Simulation summary

formula & symmetry & case & theory & cell volume per atom [Å³/atom] & observed \\
\hline
InSb & Cmcm & biaxial ε_∥ = +1.2%, (010) plane & DFT-HSE06 & 28.4 & unstrained InSb (F-43m): volume 34.12 Å³/atom (diffraction) \\
ZnCd2S2Te & I-4m2 & - & PET-OMAD-S+D3(BJ) (machine-learned potential) & 24.7 & - \\